C33H20 (I-4): calculated and measured properties

Volume: calculated: r²SCAN+rVV10 10.51 Å³/atom | expt.: 11.39 Å³/atom (293 K, diffraction)